When TaPtAl [#216] is calculated with HSE06 hybrid DFT, the calculated minimum direct energy gap is 1.21 eV and the calculated E_g (with SOC) is 1.12 eV.
We ran r2SCAN meta-GGA on NiAs-type VS [P63/mmc] (no spin) and found that its volume is 13 Å3/atom. When VS (P63/mmc) is measured, the volume is 14.21 Å³/atom (diffraction).
When BaGaC3 [P6/mmm] is calculated with r2SCAN+rVV10, the mass per unit volume is 4.86 g cm⁻³, the decomposition energy (negative if stable) is -24 meV per atom, the cohesion energy is 5.99 eV/atom and the electronic density of states at the Fermi level N(E_F) is 0.33 per eV per atom.
We ran r2SCAN meta-GGA on MgHfSi2O7 [Imma] and found that its G is 160 GPa and its tensile modulus is 399 GPa.